Calculated properties

| Formula | Symmetry | System | experiment | Theory | Remark | Result |
|---|---|---|---|---|---|---|
| GaAl3AsSb3 | R3m | [1-100] axis strained uniaxially by +1.5% | - | HSE06 | - | calculated Eg (direct) 0.763 eV |
| cubic potassium tantalate | - | [110] axis strained uniaxially by +1.5% | unstrained KTaO3 (Pm-3m): volume = 12.69 Å³/atom (298 K, diffraction) | PBEsol | - | average volume per atom 13 A^3/atom |
| Ru2Ir | P-6m2 | - | - | optB88-vdW | - | formation energy from the elements 0.0 eV per atom |
| HfCrAg | P4/nmm | - | - | mBEEF | - | near-Fermi-level density of states (DOS, window half-width ≈ 0.2 eV) 0.568 states/eV per atom |
| wurtzite gallium phosphide | - | - | GaP (P63mc): a = 3.842, c = 6.335 Å (nanostructure, synchrotron X-ray diffraction); GaP (zincblende, F-43m): density = 4.13 g/cm³ (300 K) | r²SCAN | - | D_calc 4.133 g/cm3; mean nearest-neighbour distance 2.357 angstrom; lattice parameter a 3.840 angstrom; c 6.336 angstrom; minimum nearest-neighbour distance for Ga 2.357 angstrom |
| RhAg4 | I4/m | [001] axis strained uniaxially by +2.4% | - | PET-OMat-S (machine-learned potential) | - | lowest optical phonon frequency at Γ (imaginary shown as negative) 101.3 1/cm |
| InGa5ScSb7 | R3m | - | - | HSE12s | - | average volume per atom 31 A^3/atom |
| TiRuRhAl | P4mm | - | - | LDA | - | average volume per atom 13 A^3/atom |
| P2Se5 (phosphorus pentaselenide) | Fdd2 | - | - | TASK | - | average electron effective mass 0.84 mₑ |
| RhAl3 | Cmcm | - | - | r²SCAN | - | average volume per atom 14 A^3/atom |
| V3Mo3Ni2 | R32 | - | - | PBEsol | - | net magnetic moment μ 0.0 μ_B/atom |
| Na3Li3TePo2 | Imm2 | - | - | PBEsol | without LO-TO splitting | ω_max(Γ) 259 1/cm |